Calculated properties

crystal; space group; system; theory; remark; result; lab value
hexagonal gadolinium sesquioxide; -; -; LDA+U; -; maximum local spin moment 6.859 Bohr magnetons; -
inverse trirutile Cr2TeO6; -; -; HSE06; -; maximum local spin moment 2.603 Bohr magnetons; ordered moment = 2.5 μB (tetragonal, for Cr, neutron diffraction)
manganese monoselenide (MnSe); #186; (10-10) face, 14.3 Å film; HSE06; not the ground state; maximum local spin moment 4.560 Bohr magnetons; -
(100) LaRuFeP2 surface; #119; 3.9 Å film; PBEsol+SOC; -; "maximum local spin moment 1.707 Bohr magnetons; largest orbital moment magnitude on any atom 0.035 Bohr magnetons"; -
GdVO4; I41/a; -; PBEsol; -; maximum local spin moment 6.886 Bohr magnetons; -
LiH2AsOF6; Imma; neutral H vacancy, 44-atom cell; r2SCAN; doubtful: differences from other cells or methods may come from unequal k-meshes, smearings or other settings; maximum local spin moment 0.420 Bohr magnetons; -
MnAgIn2Se4; #121; -; HSE06; -; maximum local spin moment 4.368 Bohr magnetons; -
(010) ZrVS4 surface; #7; 6.0 Å film; BLYP; -; maximum local spin moment 1.059 Bohr magnetons; -
Ba6Ni5O15; #155; -; PBEsol; -; maximum local spin moment 1.449 Bohr magnetons; -
(110) WVO4 surface; #109; 4.7 Å film; r2SCAN; doubtful; maximum local spin moment 1.369 Bohr magnetons; -
NiGaO3; -; (001)-oriented slab, about 9 Å thick ({0001} on the underlying hexagonal axes), with In for the outermost Ga; HSE06; -; maximum local spin moment 1.691 Bohr magnetons; -
cubic perovskite SrFeO3; Pm-3m; -; HSE06; -; maximum local spin moment 3.631 Bohr magnetons; ordered moment = 2.96 μB (cubic perovskite, single crystal, for Fe, 2 K, single-crystal neutron diffraction)
CrAsSe; #29; -; PBEsol; -; maximum local spin moment 2.856 Bohr magnetons; -
SrMnCr2O8; #147; -; rVV10+U; not the ground state; maximum local spin moment 4.453 Bohr magnetons; -
Cr5Te6Se2; #12; -; HSE06; -; maximum local spin moment 3.375 Bohr magnetons; -
(001) perovskite YRuO3 surface; -; 5.1 Å film; HSEsol; -; maximum local spin moment 1.861 Bohr magnetons; -
europium orthophosphate (EuPO4); #14; -; HSE12s; -; maximum local spin moment 5.976 Bohr magnetons; -
D03 Fe3Ga; -; -; AM05; -; maximum local spin moment 2.382 Bohr magnetons; ordered moment = 2.18 μB (for Fe, 298 K, site D)
CrCo3Te4Br4; P1; -; optB88-vdW; -; maximum local spin moment 3.044 Bohr magnetons; -
(100) AgMnO2 surface; #12; 10.7 Å film; r2SCAN+rVV10; not the ground state; maximum local spin moment 3.732 Bohr magnetons; -
CuNi3V4O14; #1; -; HSE06; -; maximum local spin moment 1.719 Bohr magnetons; -
(001) NiTi2O5 surface; #63; 4.9 Å film; PBEsol; -; maximum local spin moment 1.509 Bohr magnetons; -
CrSCl; P3m1; -; LDA; -; "maximum local spin moment 2.713 Bohr magnetons; E_MAE (easy axis > 0) 0.025 meV atom⁻¹; E_MCA/V (easy axis positive) 0.219 MJ/m³; orbital magnetic moment μL of the most magnetic species -0.014 Bohr magnetons"; -
Cu2MnSiS4; #121; -; PBEsol; -; maximum local spin moment 4.065 Bohr magnetons; Cu2MnSiS4 (Pmn21): ordered moment = 4.1 μB (for Mn, 2 K, neutron powder diffraction)